Calculated properties

We ran HSE on InGaBr4 in P2/c and found that its theoretical smallest direct gap is 3.64 eV.

We ran r²SCAN on the (11-2) surface of SrCoRuO5 in C2/c (remark: perhaps lowered by a distortion) and found that its surface energy is 0.87 J m⁻².

When the (100) face of Al₁₆Hf₆Os₇ in Fm-3m, No. 225 is calculated with r²SCAN, the surface energy is 2.08 J m⁻².

We ran r²SCAN+rVV10 on the (101) surface of Dy2Se3 in Pnma and found that its surface energy is 0.84 J m⁻².

When the (110) face of MoNb₃ in Fm-3m, No. 225 is calculated with r²SCAN (remark: on (110), with the saddle 0.46 eV below the gas), the r2SCAN H₂O(g) dissociative chemisorption barrier is 0.00 eV.

We ran r²SCAN on the (332) face of AlCuZr₄ in I422, No. 97 and found that its electron work function is 3.93 eV.

When Ag₈Cu₈RhSe₃₂Sn₇Zn₈ in C2, No. 5 is calculated with r²SCAN+rVV10, the formation energy from the elements is -0.40 eV per atom.

We ran r²SCAN on a He interstitial (Heᵢ) in C₆Ti₅V in C2/m, No. 12 and found that its change in total magnetization of the cell upon insertion of one He atom is 0.00 μB.

When Ag₂BeGeS₄ in I-4, No. 82 is calculated with r²SCAN+rVV10, the volume is 19.5 Å3/atom.

We ran DD-RSH-CAM on α-aluminium oxide in R-3c, No. 167 and found that its theoretical electronic band gap is 10.06 eV. As measured, Al2O3 (R-3c) has a band gap of 8.8 eV.

When Ni₂ScZr₂ in C2/m, No. 12 is calculated with r²SCAN, the density ρ is 6.35 g/cm³, the energy relative to competing phases is 38 meV/atom, the energy of cohesion is 5.30 eV per atom and the D(EF) is 0.70 per eV per atom.

We ran r²SCAN+rVV10 on the (001) face of Si₄Y₂Zr₃ in P2₁/c, No. 14 and found that its surface energy is 1.92 J m⁻².

We ran HSE on CuHg2InS4 in I-4 and found that its theoretical electronic band gap is 0.69 eV.

We ran r²SCAN on CuMgPd₄ in Cmmm, No. 65 and found that its volume is 14.4 Å3/atom.

We ran an optimally tuned hybrid (PBE-based, with a spin-orbit correction) on InLuO₃ in P6₃cm, No. 185 and found that its theoretical optimally tuned hybrid-functional separation between the lowest direct gap and the fundamental gap is 0.17 eV.

When the (201) face of Ga₃Pd₅ in Pbam, No. 55 is calculated with r²SCAN, the H adsorption energy (r2SCAN) is -0.53 eV, the S adsorption energy (r2SCAN) is -1.323 eV and the r2SCAN-calculated ΔΔE_ads(H − S) is 0.79 eV.

We ran band alignment in G0W0 (on r²SCAN's bands) on the (10-11) face of BaMg₂Sb₂ in P-3m1, No. 164 and found that its ionization energy (G0W0) is 4.51 eV and its EA (G0W0, most stable surface) is 2.79 eV.

We ran r²SCAN+U on tetragonal barium molybdate and found that its Li insertion capacity is 88 mAh/g.

We ran r²SCAN on Mn16NiRh15Si16 in Cm and found that its density ρ is 7.34 g/cm³, its energy relative to competing phases is 4 meV/atom, its energy of cohesion is 5.14 eV per atom and its D(EF) is 0.28 per eV per atom.

When Cd₃InSbTe₃ in R3m, No. 160 is calculated with r²SCAN+rVV10, the rigidity modulus is 15 GPa and the E is 40 GPa.

When tetragonal strontium titanium oxide in I4/mcm, No. 140 is calculated with r²SCAN, harmonic, the lowest zone-center optical phonon frequency from r2SCAN (imaginary modes shown as negative) is -87 cm⁻¹, the frequency of the top phonon branch at Γ at the r2SCAN level, ignoring LO-TO splitting is 835 cm⁻¹, the lowest cell-doubling phonon frequency (r2SCAN, negative if imaginary) is 66 cm⁻¹, the largest imaginary phonon frequency (r2SCAN, given as negative, 0 if none) is -87 cm⁻¹ and the upper limit of the r2SCAN phonon spectrum is 835 cm⁻¹. Experimentally, SrTiO3 (cubic perovskite, Pm-3m) has a highest zone-centre phonon of 546.1 cm⁻¹ (single crystal, 300 K, FTIR reflectivity).

We ran HSEsol on CdCs₁₂Hg₁₁Sb₁₂Se₃₆ in Cm, No. 8 and found that its theoretical electronic band gap is 1.60 eV.

When the (110) face of MoTa₂Ti in F-43m, No. 216 is calculated with r²SCAN, the surface energy is 2.40 J m⁻².

When La3Fe5O12 in Ia-3d is calculated with HSE, the theoretical smallest direct gap is 3.44 eV.

When the (24-1) face of NSc₆Zr₂ in C2/c, No. 15 is calculated with r²SCAN, the surface energy is 1.40 J m⁻².

We ran r²SCAN on HN₅Sc₆ in C2/m, No. 12 and found that its density ρ is 4.11 g/cm³, its energy relative to competing phases is 3 meV/atom, its energy of cohesion is 6.12 eV per atom and its D(EF) is 0.23 per eV per atom.

We ran r²SCAN on the (01-18) face of AgSc₄Zn₃ in R-3m, No. 166 and found that its surface energy is 1.40 J m⁻².

We ran HSE on Cu₂InSSe₂ in C2/m, No. 12 and found that its theoretical electronic band gap is 0.27 eV.

When Pd₂S₃ in Pmmn, No. 59 is calculated with r²SCAN+rVV10, the density ρ is 4.84 g/cm³, the energy relative to competing phases is 85 meV/atom and the energy of cohesion is 3.93 eV per atom.

We ran r²SCAN on Be₈CuGe₄P₁₆Si₃ in I-4, No. 82 and found that its volume is 17.0 Å3/atom.

We ran GGA-PBEsol on the (0001) surface of C40 TiSi2 in P6222 and found that its surface energy is 2.01 J m⁻².

We ran r²SCAN on the (10-10) surface of Zr2RuGa3 in P63/mmc and found that its electron work function is 3.63 eV.